Calculated properties

Within r2SCAN, a substitutional Pt impurity at the Ni site (site 3 of 3) in cobalt nickel oxide (CoNi$_{4}$O$_{8}$) (C2/m, #12) (site fraction 1/8) is found to have a cell length a of 9.858 Å, a unit-cell parameter b of 5.718 Å, a c-axis length of 5.683 Å, an average distance from the impurity site to the 6 nearest atoms of 1.994 Å and a change in average atomic volume of 3.245 %.

CePt$_{2}$ intermetallic (Fd$\bar{3}$m, #227) was studied in PBEsol, where its cell length a equals 7.644 Å. When it is measured, a = 7.73 Å (polycrystal, X-ray diffraction).